Calculated properties

We ran PBE on the tetragonal CoPtNi (100) surface (No. 129) (film thickness 5.3 Å) and found that its work function φ is 4.99 eV. We ran r2SCAN on neutral H in an interstitial position in monoclinic Ca2Ti2MnO8 (No. 12) (26-site supercell) and found that its total spin magnetic moment of the cell is 7 μ_B and its highest spin moment of any atom is 2.940 μ_B. When the (111) surface of L12 Pd3Au (Pm-3m) (9.1 Å film) is calculated with PBEsol, the mean nearest-neighbour (NN) spacing is 2.760 Å, the vertical distance between the film's topmost and bottommost nuclei is 6.910 Å and the shortest interatomic distance d_min is 2.756 Å. We ran HSE06 on a two-dimensional crystal of monoclinic HfZrSe4 (No. 12) (4 layers thick) and found that its theoretical lowest direct bandgap is 0.909 eV. When the monoclinic NiCu5 (100) surface (No. 12) (film thickness 11.4 Å) is calculated with r2SCAN, the density of states N(E) averaged over approximately EF ± 0.2 eV is 0.422 states/eV per atom. We ran vdW-DF on a two-dimensional crystal of trigonal H2FeO2 (No. 164) (3 layers thick) and found that its CBM depth below vacuum is 1.50 eV. When GaAlAs2 (Cm) is calculated with HSE06, the theoretical band gap is 2.02 eV. When AgAlTe2 (I-42d) is calculated with WC, the me* is 0.09 m_0. We ran r2SCAN on a Sb atom occupying an As lattice site in ThCr2Si2-type BaRu2As2 (No. 139) (sublattice concentration 1/10) and found that its length of lattice vector a is 4.189 Å, its lattice constant c is 12.44 Å, its mean dopant–neighbour distance over the 4 closest atoms is 2.566 Å and its relative change in volume per atom is 1.603 %. We ran WC on cubic Nb6AlIn (No. 200) and found that its density of states N(E) averaged over approximately EF ± 0.4 eV is 1.273 states/eV per atom. We ran r2SCAN on the orthorhombic Ta2O5 (010) surface (No. 59) (film thickness 19.5 Å) and found that its surface energy per unit area is 0.80 J/m2. We ran rev-vdW-DF2 on α-GeS and found that its length of lattice vector a is 10.57 Å, its b-axis lattice constant is 3.686 Å, its lattice constant c is 4.277 Å, its ρ is 4.175 g/cm³, its mean nearest-neighbour (NN) spacing is 2.460 Å and its mean interlayer spacing ⟨d⟩ is 5.283 Å. Experimentally, it has a = 10.481, b = 3.646, c = 4.299 Å (diffraction, on the paper's own axes) and a density of 4.2 g/cm³ (orthorhombic, B16 type). We ran HSE06+D3(BJ)-ATM on the trigonal Zn2SSe (11-20) surface (No. 156) (film thickness 7.9 Å) and found that its theoretical lowest direct bandgap is 3.304 eV. When the (100) surface of Sc5InN6 (C2/m) (9.6 Å film) is calculated with optB88-vdW, the ionisation energy is 3.77 eV. We ran MACE-MPA-0 (machine-learned potential) on orthorhombic Mg12Co5Ni (No. 21) and found that its volume is 17.2 Å^3/atom. We ran PBEsol on an Al atom occupying a Zn lattice site in orthorhombic Mg3ZnO4 (No. 25) (at +0.75% equibiaxial strain parallel to the (010) plane ({0001} in the hexagonal setting), 1 of every 4 replaced) and found that its length of lattice vector a is 3.518 Å, its b-axis lattice constant is 4.209 Å, its lattice constant c is 6.070 Å, its mean dopant–neighbour distance over the 5 closest atoms is 1.892 Å and its relative change in volume per atom is 0.026 %. When a neutral vacant Ga site (site 2 of 2) in trigonal InGaN2 (No. 156) ((0001) biaxial strain ε = +2.4% (indexed on the ordered crystal's axes), 32 atoms per cell) is calculated with PBEsol, the average outward displacement of the defect's nearest neighbors is 0.293 Å and the max. displacement of host atoms is 0.302 Å. When a two-dimensional crystal of monoclinic AsP (No. 5) (2 layers thick) is calculated with HSEsol, the ionisation energy is 4.77 eV. When the CsCl-type CaCd (110) surface (film thickness 8.0 Å) is calculated with RPBE (remark: doubtful: it includes the strain energy of another functional's geometry), the surface energy per unit area is 0.69 J/m2. When a two-dimensional crystal of α-PtO2 (No. 164) (4 layers thick) is calculated with PBE+D3(BJ), the ionisation energy is 6.90 eV. We ran PBE on neutral Mo on the W site in hexagonal WMo3N4 (No. 187) (32 atoms per supercell, pure elements as reference) and found that its E_form is -0.22 eV. When the beta-Sn3N4 (0001) surface (No. 176) (film thickness 3.4 Å) is calculated with r2SCAN, the CBM depth below vacuum is 4.80 eV. We ran PBEsol on the (001) surface of Ge4Si (C2/m) (16.5 Å film, hydrogen-capped) and found that its ionisation energy is 4.56 eV. When an Ag atom occupying a Mg lattice site in trigonal MgCu3S2Se2 (No. 156) (sublattice concentration 1/4) is calculated with r²SCAN+SOC, the density of states N(E) averaged over approximately EF ± 0.4 eV is 0.642 states/eV per atom.